{"compound": "K8SeS3", "space_group": "Pm-3m", "method": "PBEsol+D3", "remark": "doubtful: it includes the strain energy of another functional's geometry", "excess enthalpy over a mechanical mixture of Fm-3m K2Se and Fm-3m K2S [meV per atom]": 2.409}
{"compound": "Al3As2Sb", "space_group": "P3m1", "system": "Sb-site Si, 1 in 4", "method": "PBEsol", "substitutional energy [eV]": 0.7}
{"compound": "SrCaCd2Br8", "system": "sheet", "method": "LDA", "conduction band minimum below the vacuum level [eV]": 4.6}
{"compound": "PtNiSe2", "space_group": "R3m", "system": "sheet, 1 layer", "method": "PBE+D3(BJ)", "remark": "doubtful", "work function [eV]": 5.0}
{"compound": "Cs-I", "experiment": "a = 6.13 Å (bcc), density = 1.88 g/cm³ (bcc, 293 K)", "method": "PBEsol", "lattice parameter a [Å]": 6.001, "ρ [g/cc]": 2.042, "mean NN distance [Å]": 5.197, "average distance from Cs to its 8 nearest neighbors [Å]": 5.197}
{"compound": "Ge2SiN4", "space_group": "Cc", "system": "neutral vacant N site (site 4 of 4), 28-atom cell", "method": "LDA", "net spin magnetisation per cell [μB]": 0.952, "highest spin moment of any atom [μB]": 0.410}
{"compound": "Pb2SSe", "space_group": "R-3m", "system": "(11-20) surface plane, 6.5 Å film", "method": "PBE", "mean NN distance [Å]": 2.929, "height difference between the highest and lowest nuclei in the film [Å]": 4.306, "smallest interatomic separation [Å]": 2.880}
{"compound": "TaSi2", "system": "(001) film, about 8 Å thick", "method": "PBEsol", "work function [eV]": 4.2}
{"compound": "cubic Ti2C", "system": "(001) surface plane, 4.3 Å film", "method": "PBEsol", "IP [eV]": 3.9}
{"compound": "SrInAl2Sb", "space_group": "P3m1", "method": "PET-OMAD-S (machine-learned potential)", "min. optical phonon freq. at Γ (imag. as negative) [cm^-1]": 33.92}
{"compound": "In2SeS", "system": "Te substituting for Se in a sheet, 1 in 9", "method": "PET-OMat-S+D3(BJ) (machine-learned potential)", "substitutional energy [eV]": 0.6}
{"compound": "TaWMo", "space_group": "Fmm2", "method": "PBE", "DOS within ~0.2 eV of EF [states/eV per atom]": 0.491, "average Fermi velocity [10⁵ m/s]": 7.466}
{"compound": "Si3As3N", "space_group": "P63/m", "method": "PBEsol", "bulk modulus [GPa]": 72}
{"compound": "InN", "system": "(11-20) film, about 7 Å thick", "method": "PBEsol", "conduction band minimum below the vacuum level [eV]": 4.9}
{"compound": "Ta2CuAl", "space_group": "Pmmm", "system": "(110) surface plane, 4.6 Å film", "method": "PBEsol", "surface formation energy [J/m²]": 2.2}
{"compound": "NaBiS2", "space_group": "Fdd2", "system": "(010) surface plane, 8.8 Å film", "experiment": "NaBiS2 (alloy, Fm-3m): band gap = 1.4 eV (nanostructure, optical absorption)", "method": "PBE", "computed lowest direct bandgap [eV]": 1.252}
{"compound": "rock-salt PbTe", "space_group": "Fm-3m", "experiment": "volume = 33.60 Å³/atom (diffraction)", "method": "PBEsol", "volume [Å³/atom]": 33}
{"compound": "Ta2O5", "space_group": "Cmmm", "system": "(110) surface plane, 7.4 Å film", "experiment": "Ta2O5 (phase not stated): electron affinity = 3.3 eV", "method": "PBE", "conduction band minimum below the vacuum level [eV]": 3.9}
{"compound": "Sc2AlBiO6", "space_group": "R3", "method": "PBEsol", "ε∞ (isotropic average)": 5.489, "directionally averaged long-wavelength refractive index": 2.343, "extraordinary minus ordinary refractive index": -0.029}
{"compound": "GeSiC2", "space_group": "P-4m2", "system": "neutral Si antisite on the C site, 32-atom cell", "method": "PBE", "mean radial shift ⟨Δr⟩ of the defect's first neighbours (negative if inward) [Å]": 0.244, "largest displacement magnitude among host-lattice atoms [Å]": 0.254}
{"compound": "WC-type TaC", "system": "(11-20) surface plane, 7.6 Å film", "method": "RPBE", "remark": "doubtful", "DOS within ~0.2 eV of EF [states/eV per atom]": 0.334}
{"compound": "PtSnMoSe6", "space_group": "R3", "system": "sheet, 2 layers", "method": "r2SCAN+rVV10", "remark": "doubtful: the cells may differ in a second way, such as a distortion that only some of them made, so their differences needn't come from the stated change", "effective mass of electrons [m₀]": 0.96}
{"compound": "cadmoselite (CdSe)", "system": "(10-10) surface plane, 15.2 Å film", "experiment": "bulk CdSe (P63mc): band gap = 1.7 eV (bulk)", "method": "LDA", "computed VBM–CBM gap [eV]": 0.9}
{"compound": "Heusler LiPd2Ge", "experiment": "a = 6.01 Å (Heusler (L2_1A type), X-ray diffraction)", "method": "r2SCAN", "lattice parameter a [Å]": 6.027}
{"compound": "B20 CoSi", "system": "(001) surface plane, 8.8 Å film", "method": "PBE", "remark": "doubtful: it includes the strain energy of another functional's geometry", "surface formation energy [J/m²]": 1.9}
{"compound": "rock-salt ZnO", "system": "(110) surface plane, 10.7 Å film", "method": "MACE-MPA-0 (machine-learned potential)", "surface formation energy [J/m²]": 1.4}
{"compound": "Ga5BAs6", "space_group": "P3m1", "method": "PBEsol", "lattice parameter a [Å]": 3.929, "c [Å]": 19.28}
{"compound": "Hf2Zr3N5", "space_group": "C2/m", "system": "N-site C (site 1 of 3), 20% C", "method": "PBE", "DOS within ~0.4 eV of EF [states/eV per atom]": 0.285}
{"compound": "monoclinic ZrO2", "space_group": "P2_1/c", "system": "(010) surface plane, 5.2 Å film", "method": "RPBE", "IP [eV]": 3.5}
{"compound": "wurtzite AlP", "space_group": "P6_3mc", "system": "P-site Si, 1 in 18", "experiment": "undoped AlP (zincblende, F-43m): band gap = 2.41 eV (298 K, indirect)", "method": "HSEsol", "computed largest Eg near the Fermi energy [eV]": 1.957, "computed electronic gap between occupied and empty levels [eV]": 0.000, "net spin magnetisation per cell [μB]": 0.996, "highest spin moment of any atom [μB]": 0.152}
{"compound": "Hf3TiO8", "space_group": "Fmm2", "system": "neutral vacant O site (4-fold site), 24-atom cell, from the pure elements", "method": "PBE", "formation enthalpy [eV]": 5.7}
{"compound": "Al2AsBi", "space_group": "P3m1", "system": "(11-20) surface plane, 6.4 Å film", "method": "PBE", "surface formation energy [J/m²]": 0.4}